First-principles data

[revTPSS] A15 V3Ge (space group Pm-3n): C33 = 281 GPa, C44 = 57.5 GPa, C66 = 57.5 GPa [experiment: C44 = 69.78 GPa (single crystal, 300 K, ultrasonic pulse technique)]